First-principles data

When CaRhMnSi2 (I-4m2) is calculated with r2SCAN+rVV10, the magnetization M is 0.55 μB per atom.

When Ca2AgIn (P4/mmm) is calculated with GGA-PBEsol, the frequency of the lowest Γ-point optical mode (negative values denote imaginary frequencies) is 68.13 cm⁻¹.

When Nb4Rh4SbAs3 (P-43m) is calculated with GGA-PBEsol, the formation energy per atom is -0.36 eV per atom.

We ran PBEsol+D3(BJ) on AgCu2InS4 (I-42m) and found that its mean atomic volume is 19.4 Å3/atom.

We ran HSE on Cs3NbO2S2 (Imm2) and found that its calculated energy gap is 4.02 eV.

We ran HSEsol on CdZrZn (P4/nmm) and found that its mean atomic volume is 19.0 Å3/atom.

We ran B3PW91 on CaY2SnO6 (R3) and found that its calculated lowest direct band-gap energy E_dir is 5.799 eV.

When Ce2TeH4 (R-3m) is calculated with GGA-PBEsol, the near-Fermi-level density of states (DOS, window half-width ≈ 0.2 eV) is 1.990 states/eV per atom, the spin polarization ratio near the Fermi energy is 94.38 %, the shear modulus (VRH average) is 44.03 GPa, the polycrystalline Young's modulus (Hill) is 109.4 GPa, the elastic stiffness constant C11 is 146.7 GPa and the elastic stiffness constant C12 is 42.10 GPa.

When ordered AlP0.25As0.75 (C2/m) is calculated with r2SCAN+SOC, the mean atomic volume is 17.6 Å3/atom.

We ran HSE on MgSiSb2 (Cm) (remark: doubtful) and found that its calculated lowest direct band-gap energy E_dir is 0.252 eV.

We ran r²SCAN on AgHg2InSe3S (Cm) and found that its avg. distance from S to its 4 NNs is 2.547 angstrom and its avg. distance from Se to its 4 NNs is 2.656 angstrom.

When Rb2Pt (Fm-3m) (at the lattice parameters of K2Pt) is calculated with HSE, the calculated energy gap is 2.39 eV.

When CaAuMnSi2 (I-4m2) is calculated with HSE03, the frequency of the lowest Γ-point optical mode (negative values denote imaginary frequencies) is 94.55 cm⁻¹.

When BeAl2Te4 (I-4) is calculated with LDA, the formation energy per atom is -0.38 eV per atom.

We ran SOGGA on Au8Sn (I4/mmm) (remark: doubtful) and found that its near-Fermi-level density of states (DOS, window half-width ≈ 0.2 eV) is 0.290 states/eV per atom.

We ran r2SCAN+rVV10 on β-V2O5 (biaxially strained by +2.4% in the (001) plane) and found that its mean atomic volume is 11.4 Å3/atom. Measurements on unstrained V2O5 (Pmmn) find a volume of 12.80 Å³/atom (292 K, diffraction).

We ran SevenNet-l3i5 (machine-learned potential) on HgSe (P3221) (uniaxial [1-100] strain of -0.75%) (remark: without LO-TO splitting) and found that its highest-frequency Γ mode without LO–TO splitting is 216 cm⁻¹. Measurements on unstrained HgSe (F-43m) find a highest zone-centre phonon of 132 cm⁻¹ (far-infrared reflectivity).

We ran r²SCAN on Rh6CuNiAl4 (I4/mmm) and found that its magnetization M is 0.16 μB per atom.

When MgZn3Se4 (P-43m) is calculated with GGA-PBEsol, the frequency of the lowest Γ-point optical mode (negative values denote imaginary frequencies) is 65.41 cm⁻¹, the relative permittivity ε_r (electronic contribution, averaged over directions) is 6.726, the orientationally averaged refractive index in the long-wavelength limit is 2.594 and the refractive index difference n_e − n_o is 0.000.

We ran r2SCAN+rVV10 on SrRhO6I (P312) and found that its formation energy per atom is -1.40 eV per atom.

When Si3C (C2/m) (+1.5% (001) biaxial strain, out-of-plane dimension fixed) is calculated with PET-OMat-S (machine-learned potential) (remark: without LO-TO splitting), the highest-frequency Γ mode without LO–TO splitting is 642 cm⁻¹.

We ran MACE-MPA-0 (machine-learned potential) on Ba4PtP (P2/m) (biaxially strained by +0.5% in the (010) plane) (remark: without LO-TO splitting) and found that its highest-frequency Γ mode without LO–TO splitting is 186 cm⁻¹.

When Ba2SrHf3O9 (P-3m1) is calculated with OFR2, the formation energy per atom is -3.52 eV per atom.

We ran PET-MAD-S 1.6 (machine-learned potential) on Ca2Cu2In (Immm) and found that its frequency of the lowest Γ-point optical mode (negative values denote imaginary frequencies) is 92.58 cm⁻¹.

When NaBrF2 (P63/mmc) is calculated with LDA, the mean atomic volume is 16.8 Å3/atom.

We ran GW (G0W0 from r2SCAN) on HfPt2Se5Te (Cm) and found that its calculated lowest direct band-gap energy E_dir is 1.263 eV.

When HfTiSi2O8 (C222) (uniaxial [010] strain of -0.75%) is calculated with DD-PBE0, the calculated lowest direct band-gap energy E_dir is 4.771 eV.

When CsLuGaF7 (Amm2) is calculated with GGA-PBEsol (remark: doubtful), the m_h* (harmonic average over directions) is 3.655 m_0.

We ran LDA on 4H-SiC (P63mc) (uniaxial [11-20] strain of +0.8%) and found that its mean atomic volume is 10.3 Å3/atom. In experiments on unstrained SiC (R3m), the volume is 10.33 Å³/atom (diffraction).

When In5GaSe3S3 (P3m1) (+2.25% (0001) biaxial strain, out-of-plane dimension fixed) is calculated with HSE06+D3(BJ) (remark: without LO-TO splitting), the highest-frequency Γ mode without LO–TO splitting is 282 cm⁻¹.

When HgIn2Te2Se2 (P2) is calculated with r2SCAN+D3(BJ), the formation energy per atom is -0.47 eV per atom.

We ran HSE on Li2Ga2Se3Te (C2) (+2% biaxial strain in the (010) plane, other dimensions held) and found that its calculated lowest direct band-gap energy E_dir is 2.814 eV.